Simulation summary

With r2SCAN, we obtain for a neutral Sr interstitial in Sr2Pd4Sn3As in P-4m2 (30-atom cell) a maximum host-atom displacement Δr_max of 2.512 Å. Calculations on GaLa3Si in P21/m, monoclinic with PBEsol (remark: without LO-TO splitting) yield a highest phonon wavenumber at q = 0 (without LO–TO splitting) of 276 cm^-1. With GAM, we obtain for a neutral As vacancy defect (Vac_{As}) (site 1 of 2) in Sc2As in P-62m, hexagonal (27 atoms per supercell) a density of electronic states g(E) within roughly 0.4 eV on either side of the Fermi level of 1.146 states/eV per atom. Calculations on Zr4O in R-3, rhombohedral with TM yield a density of electronic states g(E) within roughly 0.4 eV on either side of the Fermi level of 0.678 states/eV per atom. With PBEsol, we obtain for a substitutional As impurity at the Pt site (As_{Pt}) (site 2 of 2) in D022 Pt3V in I4/mmm, tetragonal (on 1 of 24 sublattice sites) a substitution energy E_sub of 1.01 eV. With r2SCAN, we obtain for a substitutional Gd impurity at the Ti site (Gd_{Ti}) in Ti2C in I41/amd, tetragonal (on 1 of 16 sublattice sites) (remark: doubtful: it includes the strain energy of another functional's geometry) a substitution energy E_sub of 1.86 eV. Calculations on a neutral Mg vacancy defect (Vac_{Mg}) (next to 4 Mg and 12 Zn) in Zn8ScMg3 in P3m1, trigonal (36-atom cell, chemical potentials of the pure elements) with r2SCAN yield a formation enthalpy of 1.15 eV. With HSE06, we obtain for the (101) surface of EuZnSbF in P4/nmm (7.7 Å film) an ionization energy of 4.21 eV. With SevenNet-0 (machine-learned potential), we obtain for NiCo4V in C2/m, monoclinic a V/N of 10.8 Å3/atom. Calculations on the fergusonite NbLaO4 (110) surface in C2/c, monoclinic (9.8 Å slab) with HSE06 yield a computed minimum direct band gap of 5.322 eV. Experimentally, bulk NbLaO4 (monoclinic fergusonite, C2/c) has a band gap of 4.35 eV (powder, UV-vis diffuse reflectance). Calculations on FeTa3Zr2 in R-3m, rhombohedral with PBEsol yield a density of electronic states g(E) within roughly 0.4 eV on either side of the Fermi level of 0.849 states/eV per atom. Calculations on a neutral Li vacancy defect (Vac_{Li}) (site 2 of 3) in NbLi7O6 in R3, rhombohedral (28 atoms per supercell) with r2SCAN yield an average displacement of first-nearest-neighbor atoms away from the defect site of 0.151 Å and a maximum host-atom displacement Δr_max of 0.435 Å. With HSE06, we obtain for neutral antisite Sb on the Al sublattice (Sb_{Al}) (next to 1 As and 3 P) in Al4PAsSb2 in R3m, rhombohedral (32 atoms per supercell) a computed E_gap (HOMO-LUMO) of 0.155 eV, a net spin magnetisation per cell of 0.000 μ_B and a largest single-site spin moment (m_max) of 0.000 μ_B. With rVV10, we obtain for a substitutional As impurity at the Te site (As_{Te}) (site 1 of 2) in Al2Te2BrI in Cm, monoclinic (on 1 of 12 sublattice sites) a substitution energy E_sub of 1.35 eV. Calculations on a substitutional Sc impurity at the Yb site (Sc_{Yb}) in inverse perovskite PbYb3O (8.33% Sc doping) with revTPSS yield a density of electronic states g(E) within roughly 0.4 eV on either side of the Fermi level of 0.297 states/eV per atom. With MS-PBEl, we obtain for neutral antisite Zn on the In sublattice (Zn_{In}) in In2ZnMg5 in C2/m, monoclinic (32 atoms per supercell) a density of electronic states g(E) within roughly 0.4 eV on either side of the Fermi level of 0.377 states/eV per atom. Calculations on the InAg6Ba2 (10-11) surface in P-3m1, trigonal (8.2 Å slab) with MACE-MPA-0 (machine-learned potential) yield a specific surface energy of 0.57 J/m^2. With HSE06, we obtain for As substituting for Se (next to 4 Zn) in HgZn2SSe2 in Imm2 (1 in 10) a computed widest DOS gap near the Fermi level EF of 1.220 eV and a computed E_gap (HOMO-LUMO) of 0.000 eV. Calculations on an ultrathin sheet of VMoS3Se in Pm, monoclinic (layer number N = 1) with HISS (remark: doubtful) yield a workfunction of 6.20 eV. With PBEsol, we obtain for Zr substituting for Ta in TaTi3Si2Ge2 in Pmm2 (1 in 4) a substitution energy E_sub of -0.68 eV. With r2SCAN+SOC, we obtain for a substitutional As impurity at the Se site (As_{Se}) in Zn2Hg2SeTe3 in R3m, rhombohedral (on 1 of 4 sublattice sites) (remark: doubtful: it includes the strain energy of another functional's geometry) a substitution energy E_sub of 1.27 eV. Calculations on CaSrBa2S4 in P2/m, monoclinic with LDA yield a computed widest DOS gap near the Fermi level EF of 1.947 eV and a computed E_gap (HOMO-LUMO) of 1.947 eV. With PBEsol, we obtain for the Zn2Pd8As (001) surface in Immm, orthorhombic (19.7 Å slab) a workfunction of 5.04 eV. With HISS, we obtain for a (11-20)-oriented slab of Zr3O (around 11 angstroms thick, outermost zirconium swapped out for hafnium) (remark: doubtful: this k-mesh is coarse for a metal) a workfunction of 3.51 eV.